Computed values

α-tin (ε_[111] = +1.5%, uniaxial) was studied in DFT-PBEsol, where its electronic density of states near the Fermi level (within about 0.2 eV) equals 0.071 states/eV per atom, its energy difference ΔE with respect to the unstrained lattice equals 1.202 meV atom⁻¹ and its axial stress under uniaxial loading (tensile positive) equals 0.905 GPa.

Nb (Im-3m) was studied in DFT-PBEsol (remark: doubtful), where its transverse elastic wave velocity in the polycrystal equals 1.941 km/s and its Debye characteristic temperature from elastic data equals 252.6 K. Measurements on it find a transverse speed of sound of 2100 m/s, or 2.1 km/s (bcc) and a Debye temperature of 265 K (bcc).

h-Al₂Ti (+1.5% equibiaxial strain in (001)) was studied in PET-OMat-S (machine-learned potential), where its volume equals 16.2 Å3/atom. In experiments on unstrained Al2Ti (Cmmm), the volume is 16.09 Å³/atom (diffraction).

Within DFT-PBEsol, Ruddlesden-Popper strontium orthostannate (I4/mmm) (-2% equibiaxial strain in (100)) is found to have a volume of 14.3 Å3/atom.